HfZrS4 in I-4m2, #119 by GW (G₀W₀@PBE) -> calculated minimum direct band gap 1.353 eV
MnFePtNi in Pmm2, #25, -0.5% biaxial strain parallel to (001) by PBE -> volume per atom 13 Å^3/atom
A15 Mo3Pt, [111] axis strained uniaxially by -1.6% by EAM (force field) -> total energy per atom referenced to zero strain 3.059 meV per atom, uniaxial stress (tension positive) -3.771 GPa
In4PAs3 in P-43m, #215, [111] axis strained uniaxially by +0.8% by GFN1-xTB (tight binding) (remark: without LO-TO splitting) -> ω_max(Γ) 319 cm^-1
Au4NCl in I-4m2, #119 by PET-MAD-S 1.6 (machine-learned potential) -> volume per atom 19 Å^3/atom
Cd2Hg2Cl3I5 in Pmm2, #25, +1% biaxial strain parallel to (001) by PBE+D3(BJ) -> longest Cd–neighbour distance in the first coordination sphere 2.815 Å, strain perpendicular to the (001) plane -1.934 %
NbSi2C3 in I-4m2, #119 by PET-OMat-S (machine-learned potential) -> modulus of rigidity (Hill average) 63.26 GPa, isotropic Young's modulus in the Voigt–Reuss–Hill (VRH) scheme 170.9 GPa, elastic stiffness constant C11 355.6 GPa, elastic stiffness constant C12 63.61 GPa, elastic stiffness constant C13 139.6 GPa, elastic stiffness constant C33 326.4 GPa
Mo4SSe7 in Pm, #6, [100] axis strained uniaxially by -2.4% by rev-vdW-DF2 (remark: doubtful) -> electron effective mass m* 0.61 m0
HfZr3N4 in P4/mmm, #123, +1.2% biaxial strain parallel to (001) by PBE -> lattice constant a 3.280 Å, c lattice constant 9.104 Å, mass density 8.618 g/cm^3, average nearest-neighbor distance 2.265 Å, minimum first-shell coordination distance d_min of Hf 2.244 Å, longest Hf–neighbour distance in the first coordination sphere 2.319 Å
Sn2Ge3 in Cm by PBEsol -> volume per atom 27 Å^3/atom
Sn4SiGe3 in P3m1, #156, -1.5% biaxial strain parallel to (0001) by PBEsol -> mean density of states in a window of roughly ±0.2 eV centred on E_F 0.132 states/eV per atom, total energy per atom referenced to zero strain 4.488 meV per atom, average in-plane normal stress (+ tensile, − compressive) -1.645 GPa
germanium-I by LDA -> mean density of states in a window of roughly ±0.2 eV centred on E_F 0.024 states/eV per atom
MgZn2O3 in P3m1, #156, (0001) plane strained biaxially by +1.5%, remaining dimensions unchanged by PW91 -> calculated band gap 1.2 eV [experimental value: MgZn2O3 (alloy, P63mc): band gap 3.99 eV (film, optical transmission)]
CoPtAl2 in P3m1, #156 by EAM (force field) (remark: doubtful: it relaxed to a cell whose proportions differ from the given one's by over 8%) -> bulk modulus 126 GPa
ZnAl2O4 (zinc aluminate) in Fd-3m, #227, fixed ZnGa2O4 cell by LDA -> calculated band gap 3.5 eV
4H-SiC in P63mc, -1% biaxial strain in the (0001) plane by GFN1-xTB (tight binding) -> volume per atom 11 Å^3/atom [experimental value: unstrained SiC (R3m): volume 10.34 Å³/atom (diffraction)]
Cd3In2SnO8 in Cm, #8 by LDA -> mass density 6.971 g/cm^3, average nearest-neighbor distance 2.103 Å, lattice constant a 18.21 Å, b-axis length 3.416 Å, c lattice constant 6.273 Å, β (conventional cell) 96.50 °
Ba2LaNbO6 in Pmm2, #25 by PBEsol -> mass density 5.672 g/cm^3, average nearest-neighbor distance 2.128 Å, lattice constant a 4.068 Å, b-axis length 7.949 Å, c lattice constant 5.455 Å, average distance from the La site to its 5 nearest neighbors 2.313 Å
SnSi4 in Cm, #8, -0.5% biaxial strain parallel to (010) by GLLB-SC -> reciprocal of the direction-averaged inverse hole effective mass 0.206 m0
Na3NbO8 in I-42m, #121 by MACE-MPA-0 (machine-learned potential) -> volume per atom 14 Å^3/atom
Ti2CS2 in I4/mmm, #139 by PBE+D3(BJ) -> volume per atom 17 Å^3/atom
AlGaMgO4 in R3m by r²SCAN (remark: doubtful: it includes the strain energy of another functional's geometry) -> formation energy from the elements -2.7 eV/atom
InGaS2, nanosheet, fixed InGaSe2 cell by rSCAN -> electron effective mass m* 0.21 m0
Pb2ZrTiO6 in Pmm2, started as Pm by PBEsol -> calculated minimum direct band gap 2.284 eV
Fe2Co2PtNi in P4mm, #99, (001) plane strained biaxially by +3.6%, remaining dimensions unchanged by PBE -> average nearest-neighbor distance 2.516 Å, minimum first-shell coordination distance d_min of Ni 2.453 Å, longest Ni–neighbour distance in the first coordination sphere 2.972 Å
Sn7Ge in Cm, #8 by PBE -> calculated band gap 0.0 eV
In3GaAl2N6 in P3m1, #156, [0001] axis strained uniaxially by -3% by HSE06@PBE -> calculated minimum direct band gap 1.377 eV
MgCd2Se3 in P2_1, #4, [010] axis strained uniaxially by +1% by r²SCAN -> reciprocal of the direction-averaged inverse hole effective mass 0.418 m0, total energy per atom referenced to zero strain 0.382 meV per atom, uniaxial stress (tension positive) 0.443 GPa
BaPbTi2O6 in Pmm2, -1% uniaxial strain along [001] by PBEsol -> total energy per atom referenced to zero strain 0.275 meV per atom, uniaxial stress (tension positive) -0.602 GPa
mullite-type Bi2Al4O9, [010] axis strained uniaxially by +2% by PBE -> volume per atom 12 Å^3/atom [experimental value: unstrained Bi2Al4O9 (Pbam): volume 11.87 Å³/atom (diffraction)]
CaF2 (calcium fluoride) in Fm-3m, #225 by B3LYP -> calculated minimum direct band gap 10.04 eV [experimental value: smallest direct gap 12.1 eV (far-UV reflectance)]
GeTe (germanium telluride), nanosheet by HSE06@PBE -> valence band maximum below the vacuum level 4.4 eV